AlB2-type holmium diboride by HSE06+D3 => formation enthalpy -0.75 eV/atom
CuCaP2O7 (space group P21/c) by r2SCANh => formation enthalpy -2.47 eV/atom
orthorhombic ZnSiN2 (space group Pna21) by r2SCAN-L => formation enthalpy -0.86 eV/atom
tetragonal barium titanate (space group P4mm) by HSEsol => formation enthalpy -3.35 eV/atom; vs experiment: formation enthalpy -1647 kJ/mol (298 K)
rock-salt hafnium nitride (space group Fm-3m) by rev-vdW-DF2 => formation enthalpy -1.89 eV/atom; vs experiment: formation enthalpy -88.2 kcal/mol (B1, 298 K)
BaLa2In2S7 (barium lanthanum indium sulfide) (space group Pbam) by vdW-DF2 => formation enthalpy -1.69 eV/atom
manganese germanium diphosphide chalcopyrite by r2SCAN meta-GGA => formation enthalpy -0.27 eV/atom
LiOH (space group P4/nmm) by revPBE (remark: it relaxed far from the starting structure) => formation enthalpy -1.47 eV/atom; vs experiment: formation enthalpy -487.4 kJ/mol (powder, 298.15 K, solution calorimetry in water)
bismuth tellurochloride (space group P63mc) by BLYP (remark: it relaxed far from the starting structure) => formation enthalpy -0.63 eV/atom; vs experiment: formation enthalpy -165 kJ/mol (give or take 0.023, at 298 K, from vapour pressures)
TlTaS3 (thallium tantalum sulfide) (space group Pnma) by GGA-PBE => formation enthalpy -0.80 eV/atom
pyrochlore neodymium zirconate by HSE06 hybrid DFT => formation enthalpy -3.60 eV/atom; vs experiment: formation enthalpy -4122 kJ/mol (298 K)
Heusler AlVMn2 by r2SCAN+rVV10 => formation enthalpy -0.36 eV/atom